DFT results

## K2FeO2F4 in C2/m
DFT-PBEsol results
remark: doubtful: two programs disagree under PBEsol
volume: 13.4 Å³/atom

## HfTiCoIn in P4mm
DFT (LDA) results
volume: 16.2 Å³/atom

## H2CdF4 in C2/m, at 5 GPa
DFT (LDA) results
volume: 8.8 Å³/atom

## C10H12O8 in P-1, at 2 GPa
PET-OMAD-S+D3(BJ) (machine-learned potential) results
volume: 8.4 Å³/atom
expt.: C10H12O8 (P-1) at ambient pressure: volume = 9.75 Å³/atom (110 K, diffraction)